crystal	symmetry	case	theory	remark	result	measured
orthorhombic LiGe2N3	Cmc2_1	-	HSE06 hybrid DFT	-	theoretical band gap 4.4 eV	band gap = 4.16 eV
K2TaNiSe4	C2/c	neutral Ta vacancy	r2SCAN+rVV10	-	change of the net moment by a vacancy -1 μB	-
orthorhombic Y7In3N2	Cmmm	(010) surface plane	RPBE	-	adsorption energy of whole N2 in RPBE -0.29 eV	-
orthorhombic Y2AlTe	Cmcm	(010) surface plane	r2SCAN meta-GGA	-	surface energy 0.3 J/m²	-
cubic Pr3Ni4Ga4	I-43m	(211) surface plane	RPBE	-	adsorption energy of N by RPBE -1.05 eV	-
HfZrZnN	Cmcm	-	r2SCAN meta-GGA	-	volume 15 Å³ per atom	-
orthorhombic Mn2Co3Si	Cmmm	-	r2SCAN, from the Fermi surface	-	mean plasma frequency 2.92 eV	-
BaYCuS3	Cmcm	-	HSE06 hybrid DFT	-	theoretical least direct gap 2.36 eV; theoretical band gap with spin-orbit coupling 2.10 eV	-
tetragonal Fe2Co	I4/mmm	(110) surface plane	r2SCAN meta-GGA	-	surface energy 2.7 J/m²	-
Ti3SnO8	Cmmm	-	r2SCAN meta-GGA	-	density 4.99 g/cm³; energy above competing phases 35 meV/atom; cohesive energy 6.26 eV/atom	-
Cu2BeSiTe4	I-4	-	r2SCAN+rVV10	-	bulk modulus 62 GPa	-
Gd2MoO6	C2/c	-	r2SCAN+U+rVV10	-	volume 13 Å³ per atom	-
monoclinic Sn5Te6	C2/m	(10-1) surface plane	r2SCAN+rVV10	-	surface energy 0.3 J/m²	-
tetragonal CoPd8	I4/mmm	-	r2SCAN meta-GGA	-	elongation of the equilibrium shape 1.03; flatness of the equilibrium shape 1; share of the equilibrium shape on its main form of face 56.4 %; mean surface energy of the equilibrium shape 1.63 J/m²; formation energy of a 5 nm particle 0.169 eV per atom; sphericity of the equilibrium shape 0.94	-
hexagonal Nb36N37	P-6m2	ISPIN = 1	r2SCAN meta-GGA	-	formation energy -1.3 eV per atom	-
LaMgCu2	P63/mmc	-	r2SCAN meta-GGA	-	density 5.79 g/cm³; energy above competing phases 28 meV/atom; cohesive energy 3.51 eV/atom; states at Fermi level 0.74 per eV per atom	-
orthorhombic Y2Zn3Ge	Pmc2_1	(011) surface plane	r2SCAN meta-GGA	on the Ge side of (011), next to Y and Zn	barrier to splitting adsorbed N2 in r2SCAN 0.07 eV	-
orthorhombic KBaAsO4	Pnma	-	r2SCAN meta-GGA	-	density 4.43 g/cm³; energy above competing phases -21 meV/atom; cohesive energy 4.75 eV/atom	-
cubic Ag3AsSe4	P-43m	-	r2SCAN meta-GGA	-	volume 26 Å³ per atom	-
orthorhombic ThTaN3	Pnma	gap: HSE06, wavelength: 589, thickness: 500	r2SCAN with independent particles and HSE06's gap, at long wavelengths	-	long-wave refractive index by independent particles 3.21; long-wave birefringence by independent particles 0.027	-
orthorhombic Cd2ZnTe2Se	Imm2	-	r2SCAN meta-GGA	-	bulk modulus 46 GPa	-
In32P31F	P-43m	(110) surface	r2SCAN+rVV10	-	surface energy 0.8 J/m²	-
trigonal AlSiCN	P3m1	interstitial fluorine atom (F_{i})	r2SCAN, against HSE06's band edges	-	defect's donor level, below the conduction-band bottom 3.17 eV; defect's acceptor level, above the valence-band top 1.25 eV; defect's deepest level, from the nearer band edge 1.25 eV	-
monoclinic Sr3IrO6	P2_1/c	-	r2SCAN meta-GGA	-	density 6.23 g/cm³; energy above competing phases 14 meV/atom; cohesive energy 5.25 eV/atom	-